Computed values

At the HSE level, Al₂In₂NP₃ in P3m1, #156 (on the lattice of Ga2Al2NP3) shows a calculated min. direct gap of 0.278 eV.
At the GGA-PBEsol level, Sc₂SiSe in R-3m, #166 (-1.5% uniaxial strain along [11-20]) shows a cell volume per atom of 20 Å³ per atom.
According to BEEF-vdW, GaCo₆MgC₂ in Fm-3m, #225 (+1.5% uniaxial strain along [111]) has a total magnetic moment per atom of 0.1 Bohr magnetons per atom.
At the GGA-PBEsol level, Sr₂TeSeV₄O₁₆ in C2/m, #12 shows an electron band mass of 1.15 m₀.
According to r²SCAN, In₂PdNi in Pmm2, #25 (+1% biaxial strain in the (001) plane, other dimensions held) has an average nearest-neighbor distance of 2.740 Å, a shortest Ni–X distance (X in the first shell) of 2.678 Å and a longest Ni–X distance (X = first-shell neighbor) of 3.246 Å.
At the GGA-PBEsol level, SiGe in I-4, #82 shows a bulk modulus B of 82 GPa.
According to vdW-DF, CO₂ in P4₂/mnm, #136 has a cell volume per atom of 15 Å³ per atom. Experimentally, CO2 (Pa-3) has a volume of 14.82 Å³/atom (150 K, diffraction).
At the LDA level, Sr3Zn4Si2 in C2/m (+2.25% biaxial strain in the (001) plane) shows a mean density of states in a window of roughly ±0.2 eV centred on EF of 0.415 states/eV per atom, an energy relative to the unstrained structure of 8.595 meV/atom and an average in-plane stress (tensile positive) of 2.576 GPa.
According to r2SCAN+SOC, Al₄In₂YTb in P4/mmm, #123 has a total magnetic moment per atom of 0.7 Bohr magnetons per atom.
At the GGA-PBEsol level, PdCo₂Fe in P3m1, #156 shows a lattice constant a of 2.576 Å, a c lattice constant of 8.264 Å, a ρ_calc of 9.798 g/cm^3 and an average nearest-neighbor distance of 2.474 Å.
According to HSE12s, K₂H₄CoS₂O₁₀ in P-1, #2 has a highest spin moment of any atom of 2.788 Bohr magnetons and a median ħω of optical transitions of 18.91 eV.
According to HSE06+D3(BJ), Ge₆H₁₆O₄P₂ in P-1, #2 (remark: doubtful: it includes the strain energy of another functional's geometry) has a formation enthalpy of -0.3 eV/atom.
At the r2SCAN+D4 level, Ca3MgZn2N2Sb2 in Pm (remark: doubtful: it includes the strain energy of another functional's geometry) shows a formation enthalpy of -0.8 eV/atom.
At the HSE level, Cu₃CaO₄ in Cmmm, #65 (-1.5% uniaxial strain along [010]) (remark: doubtful) shows a highest spin moment of any atom of 0.648 Bohr magnetons.
According to RPA@r2SCAN, ZrCoNi2Al4 in P4/mmm has a formation enthalpy of -0.5 eV/atom.
At the r²SCAN level, AlGa₆AsSb₆ in R3m, #160 (+2% biaxial strain in the (0001) plane) shows a lattice constant a of 4.387 Å, a c lattice constant of 73.01 Å, a ρ_calc of 5.121 g/cm^3, an average nearest-neighbor distance of 2.631 Å, a shortest As–X distance (X in the first shell) of 2.463 Å and a longest As–X distance (X = first-shell neighbor) of 2.625 Å.
At the HSE level, Ba2Au3P3 in Immm shows a calculated bandgap energy of 0.0 eV.
According to r²SCAN, Al₃B₃N₃SbP₂ in P31m, #157 has a cell volume per atom of 12 Å³ per atom.
At the MACE-MPA-0 (machine-learned potential) level, MnSrF₆ in P312, #149 (remark: without LO-TO splitting) shows a top zone-centre optical mode of 543 1/cm.
At the GGA-PBEsol level, InCoSr in Pnma, #62 shows a lowest zone-centre optic mode frequency (negative when imaginary) of 62.70 1/cm.
According to r²SCAN, Ga₂Ti₆C in P4/mmm, #123 has a bulk modulus B of 140 GPa.
According to r2SCAN+D3(BJ)-ATM, Zn2P2O7 in P21/c has an electron band mass of 0.43 m₀.
According to GGA-PBEsol, CoCr in Pm-3m, #221 (remark: doubtful) has a longitudinal acoustic velocity (polycrystalline average) of 6.918 km/s, a polycrystalline transverse sound velocity of 3.740 km/s and an elastic-constant Debye temperature TD of 557.7 K.
At the r2SCAN+rVV10 level, Sc2Se2S in R3m shows a bulk modulus B of 38 GPa.
At the PET-OMAD-S (machine-learned potential) level, BiCs₆SbSe₆ in R3m, #160 shows a bulk modulus B of 12 GPa.
At the GGA-PBEsol level, InCuSb in I4mm, #107 shows a lowest zone-centre optic mode frequency (negative when imaginary) of 23.49 1/cm.
At the RPA@r2SCAN level, La₂SiBr₂ in P-3m1, #164 (remark: doubtful: it includes the strain energy of another functional's geometry) shows a formation enthalpy of -1.6 eV/atom.
At the GGA-PBEsol level, TaYN₂O in P4mm, #99 (on the lattice of LaTaN2O) shows a calculated min. direct gap of 1.049 eV. Experimentally, unstrained TaYN2O (alloy, Pnma) has a band gap of 2.1 eV (diffuse reflectance).
At the GGA-PBEsol level, V₂MnBaK₂O₈ in P-3m1, #164 (remark: doubtful) shows a hole effective mass (harmonic mean over directions) of 6.751 m₀.
According to r²SCAN, ScYSi in I4/mmm, #139 (remark: doubtful: the average over energy may be far from the value at the Fermi level itself, and can even change the other way) has a mean density of states in a window of roughly ±0.2 eV centred on EF of 1.098 states/eV per atom.
At the LDA level, UCo3 in R-3m shows a mean density of states in a window of roughly ±0.4 eV centred on EF of 1.540 states/eV per atom.
According to rSCAN, Ga₆P₄SbAs in C222, #21 has a hole effective mass (harmonic mean over directions) of 0.178 m₀.